DFT results

SiBr4 (I-42m), at 1 GPa
functional: PET-OMAD-S+D3(BJ) (machine-learned potential)
V/N: 28.1 Å^3/atom
measured: SiBr4 (P21/c) at ambient pressure: volume = 33.91 Å³/atom (147 K, diffraction)

CaMgZn2Al (#119), (001)-plane biaxial strain: +1.5%
functional: SOGGA
V/N: 20.5 Å^3/atom